- monoclinic ordered Ga0.25Al0.75P0.25Sb0.75 (Pm, monoclinic): PET-OMAD-S (machine-learned potential) transverse wave speed cT in a polycrystalline solid 2.584 km s⁻¹, θD^el 287.6 K
- triclinic ordered BaSe0.25S1.75 (P1, triclinic): LDA (remark: doubtful) CBM effective mass 0.32 m₀
- rhombohedral RbO3Cl (R3m, rhombohedral): GW (G0W0 from PBE) computed energy gap 8.47 eV
- hexagonal ordered Mo0.5W0.5N (P-6m2, hexagonal), Sn dopant on a Mo site (SnMo) (site 1 of 2), 11.1% Sn doping: GGA-PBEsol N(E) within ~0.4 eV of EF 0.409 states/eV per atom
- monoclinic Bi4PO4Cl (C2/m, monoclinic): GGA-PBEsol (remark: doubtful: the gap is so narrow that the bands may be inverted) CBM effective mass 0.15 m₀
- tetragonal SrHfRu2Si2 (P4mm, tetragonal), neutral Ru-on-Hf antisite defect (RuHf), 24-atom supercell, referenced to the pure elements: GGA-PBEsol (remark: doubtful: it includes the strain energy of another functional's geometry) defect formation energy 2.56 eV
- rutile manganous fluoride (P42/mnm, tetragonal): PBEsol+U (remark: not the ground state) atomic volume 13.3 Å^3/atom [measured: volume 13.10 Å³/atom (diffraction)]
- monoclinic Ni3Sn4(001) (C2/m, monoclinic), film thickness 5.1 Å: LDA electron work function 4.46 eV
- tetragonal TiNbO4(100) (I-4m2, tetragonal), film thickness 3.9 Å: BLYP (remark: doubtful: it includes the strain energy of another functional's geometry) E_surf 0.45 J/m²
- ScCu2N2I (P-6m2), neutral Sc vacancy, 24-atom cell, from the pure elements: r²SCAN (remark: doubtful: a reported test of magnetic order or of stability may not show what is said of it) defect formation energy 4.30 eV
- orthorhombic CoPt2Ni2(010) (Imm2, orthorhombic), film thickness 7.2 Å: PET-OMat-S (machine-learned potential) E_surf 2.17 J/m²
- InAlPAs (R3m), (11-20) surface, 8.1 Å film: PET-OMat-S+D3(BJ) (machine-learned potential) E_surf 0.75 J/m²
- cubic titanium(IV) carbide(001), film thickness 8.6 Å: r²SCAN E_surf 1.82 J/m² [measured: TiC (Fm-3m): mean surface energy 1.19 J/m² (polycrystal)]
- kyanite (Al2SiO5) (P-1), neutral Si vacancy (site 1 of 2), 32-atom cell: HSE06@PBE computed largest energy gap near the Fermi level 3.837 eV, computed gap between the highest occupied and lowest unoccupied levels 1.694 eV, total spin magnetic moment of the cell 4 μB, maximum atom-resolved spin moment 0.524 μB [measured: undoped Al2SiO5 (kyanite, P-1): band gap 9.4 eV (300 K, normal-incidence specular reflectance)]
- tetragonal ordered Zr0.5Ti0.5N (P4/mmm, tetragonal): PET-OMat-S (machine-learned potential) atomic volume 11.0 Å^3/atom
- ZrPtSi2 (Pmn21): GGA-PBEsol N(E) within ~0.4 eV of EF 0.334 states/eV per atom